Computed values

Sc₃Ni₃Al (Cmcm); r2SCAN; bulk modulus 112 GPa
CrZr₂O₆ (P1̄); r2SCAN+U; bulk modulus 222 GPa
Ag₂InGaS₄ (I4̄); r2SCAN; bulk modulus 63 GPa
HgSnS (P2₁/m); r2SCAN+rVV10; bulk modulus 19 GPa
theta-TaN (P-6m2); PBEsol; bulk modulus 364 GPa; vs lab value: bulk modulus = 369 GPa (powder, synchrotron XRD in a diamond anvil cell to 41 GPa)
LaZr₄N₄ (I4/m); r2SCAN; bulk modulus 177 GPa
tricalcium divanadate (Ca₃V₂O₈) (R3̄m); r2SCAN; bulk modulus 95 GPa; vs lab value: Ca3V2O8 (trigonal whitlockite-related, R3c): bulk modulus = 69 GPa (296 K, high-pressure synchrotron powder XRD)
Rh₄Be₃Si (I4/mmm); r2SCAN; bulk modulus 240 GPa
Ti₅Si₃C (P6₃/mcm); PBEsol; bulk modulus 165 GPa
La27Pt17Sn (P1); r2SCAN; bulk modulus 61 GPa
HgCrTeO₆ (C2/c); r2SCAN+rVV10; bulk modulus 77 GPa
Cs2Au3Sn2 (P21/c); r2SCAN; bulk modulus 28 GPa
KTlS (P2₁/m); r2SCAN+rVV10; bulk modulus 21 GPa
Cd₃InSbTe₃ (R3m); r2SCAN+rVV10; bulk modulus 42 GPa
Nb7Ga24Bi (P4/mmm); r2SCAN; bulk modulus 121 GPa
molybdenum triboride (MoB₃) (R3̄m); r2SCAN; bulk modulus 280 GPa
cubic indium monophosphide (F4̄3m); PBEsol; bulk modulus 67 GPa; vs lab value: bulk modulus = 71.1 GPa (zincblende, ultrasonic)
tungsten(V) oxide (W₂O₅) (P2/m); r2SCAN+U; bulk modulus 213 GPa
SrRh₃Zn₂ (P6/mmm); r2SCAN+rVV10; bulk modulus 133 GPa
Mn3Ni5 (P4/mmm); r2SCAN; bulk modulus 169 GPa
Sb₄Te₃Se₃ (Cm); r2SCAN+rVV10; bulk modulus 32 GPa
CuNi₂Te₄ (Fd3̄m); r2SCAN; bulk modulus 75 GPa
SrMo₆Te₆ (P6̄); r2SCAN+rVV10; bulk modulus 44 GPa
ZnRuO4 (Cmmm); r2SCAN; bulk modulus 180 GPa
CuGa₃P₂Se₂ (P4̄m2); r2SCAN; bulk modulus 78 GPa
InCrCl₆ (C2); r2SCAN+rVV10; bulk modulus 20 GPa
Zr₆NiGa₂ (P6̄2m); r2SCAN; bulk modulus 113 GPa
Y2PdZn16 (R3m); r2SCAN; bulk modulus 98 GPa
Cu₃GaTe₄ (Pmn2₁); r2SCAN+rVV10; bulk modulus 61 GPa
LaPdGa₆ (P4/mmm); r2SCAN+rVV10; bulk modulus 92 GPa
TlV4O10 (C2/m); r2SCAN; bulk modulus 67 GPa
WSi15N32 (R-3); r2SCAN; bulk modulus 342 GPa